Computed values

compound; space group; system; functional; remark; result; measured
HfMoW2O10; Cm; -; MACE-MPA-0 (machine-learned potential); -; bulk elastic modulus 167 GPa; -
KClF6; R-3m; -0.8% biaxial strain in the (11-20) plane; r²SCAN; -; "energy relative to the unstrained structure 0.695 meV atom⁻¹; mean in-plane normal stress in the tension-positive convention -0.368 GPa"; -
triclinic Hf4 Mo1 Nb1 Se6 Te6; P1; -; r2SCAN+rVV10; -; magnetization M 0.07 μB/atom; -
orthorhombic Sc1 Y5 Zn6; Immm; -; r2SCAN+D3(BJ); doubtful: it includes the strain energy of another functional's geometry; enthalpy of formation -0.39 eV atom⁻¹; -
tetragonal Al5 Ru2 Ta1; I4/mmm; -; HISS; -; theoretical E_gap 0.00 eV; -
trigonal At2 Sr1; P-3m1; lattice fixed to that of CaAt2; HSE06+BSE; -; refractive index at λ = 589 nm from the Bethe–Salpeter equation 2.360; -
monoclinic B1 Cu1 S2; P21; +1.5% [001] uniaxial strain; HSE; doubtful; me* 1.83 m0; -
FePtSb6; C2/m; -; TPSSh; -; theoretical E_gap 0.44 eV; -
BeGePSb; Cc; -; LMBJ; -; hole effective mass (harmonic mean over directions) 0.209 m0; -
orthorhombic Ba2 Bi2 Mg1; Cmc21; -; r2SCAN+rVV10; -; theoretical E_gap 0.79 eV; -
tetragonal Ge1 Pt1 Ti1; P4/nmm; biaxially strained by +2.25% in the (001) plane; r²SCAN; -; "density of states within about 0.2 eV of the Fermi energy 0.349 states/eV per atom; energy relative to the unstrained structure 11.69 meV atom⁻¹; mean in-plane normal stress in the tension-positive convention 4.543 GPa"; -
orthorhombic Ir1 O4 W1; Cmmm; biaxially strained by -0.5% in the (100) plane; r²SCAN; -; "maximum first-shell W–neighbour separation r_max 2.006 Å; perpendicular strain ε⊥ along the (100) normal 0.274 %"; -
MoRuIrO6; P3m1; -1.2% biaxial strain in the (0001) plane; GGA-PBEsol; -; magnetization M 0.21 μB/atom; -
In9GaPb2; P4/mmm; +1.5% biaxial strain in the (010) plane, other dimensions held; r²SCAN; -; "mean NN distance 3.272 Å; shortest Ga–neighbor distance in the first coordination shell 3.188 Å; maximum first-shell Ga–neighbour separation r_max 3.620 Å"; -
hexagonal Ag2 Ga3 Sr1; P6/mmm; -; TPSS; -; density of states within about 0.2 eV of the Fermi energy 0.288 states/eV per atom; -
tetragonal Ru3 Ti1; I4/mmm; lattice fixed to that of TiAl3; GGA-PBEsol; -; "c13 91.26 GPa; c33 204.6 GPa; c44 85.26 GPa; polycrystalline Poisson's ratio ν (Hill average) 0.310"; -
orthorhombic Cu3 In1 S4 Sr1; Ama2; -; GGA-PBEsol; -; "absorption edge at α = 10 μm⁻¹ 1.900 eV; R at 589 nm 30.75 %; n at 589 nm 3.370; Im(ñ) at 589 nm 0.606; n at 193 nm 1.970; Im(ñ) at 193 nm 1.735"; -
tetragonal C4 Mn1 N6; P42/mnm; -; GGA-PBEsol; not the ground state; "c44 7.02 GPa; largest atomic spin magnetic moment 4.373 μB; polycrystalline Poisson's ratio ν (Hill average) 0.373"; C4 Mn1 N6 (Pnnm): ordered moment = 4.61 μB (for Mn, neutron powder diffraction)
cubic In1 Ir1 Li1 Nb1; F-43m; -; HSE12; -; atomic volume 15.6 Å3/atom; -
Y4SiGeS2; Cmmm; -; MGGAC; -; density of states within about 0.2 eV of the Fermi energy 0.157 states/eV per atom; -
trigonal Br6 Ga1 In1 Mn1; P312; -; MS2; -; me* 0.97 m0; -
orthorhombic Mo2 N2 Ti1 V1; Amm2; -; GGA-PBEsol; -; density of states within about 0.2 eV of the Fermi energy 0.625 states/eV per atom; -
rhombohedral F6 Sb1 Tl1; R-3; -; SevenNet-l3i5 (machine-learned potential); -; "shear modulus (VRH average) 5.67 GPa; VRH-averaged elastic modulus E 14.74 GPa; c11 22.93 GPa; c12 10.13 GPa; c13 6.41 GPa; c33 19.84 GPa"; -
hexagonal Ca1 Hg1 Sn1; P63/mmc; -; HSE; doubtful: it relaxed to a cell whose proportions differ from the given one's by over 8%; theoretical E_gap 0.00 eV; -
Au5AgSb; P4/mmm; -4.5% biaxial strain in the (100) plane; PET-OMat-S (machine-learned potential); -; atomic volume 19.7 Å3/atom; -
Ra2Sr2SiGe; P-4m2; -; r²SCAN; doubtful: the gap is so narrow that the bands may be inverted; hole effective mass (harmonic mean over directions) 0.540 m0; -
CuPbF6; P3; -; r²SCAN; -; atomic volume 13.8 Å3/atom; -
orthorhombic C1 Se2; Pna21; -; r2SCAN+rVV10; -; enthalpy of formation 0.68 eV atom⁻¹; -
Pt7Li3; C2/m; -; r²SCAN; doubtful: it includes the strain energy of another functional's geometry; enthalpy of formation -0.42 eV atom⁻¹; -
Ag2SiTe3; Cm; +4.5% shear strain between [100] and [010]; GGA-PBEsol; -; "density of states within about 0.4 eV of the Fermi energy 0.399 states/eV per atom; energy relative to the unstrained structure 0.294 meV atom⁻¹; shear component of the stress tensor 0.116 GPa"; -
rhombohedral Mo1 N3 Ta1 W1; R3; +0.75% [0001] uniaxial strain; MACE-MPA-0 (machine-learned potential); -; "energy relative to the unstrained structure 1.200 meV atom⁻¹; stress along the uniaxial loading direction (positive for tension) 4.965 GPa"; -
monoclinic Ca1 Rb2 S4 Zn2; C2/m; -; revM11; -; theoretical E_gap 8.36 eV; -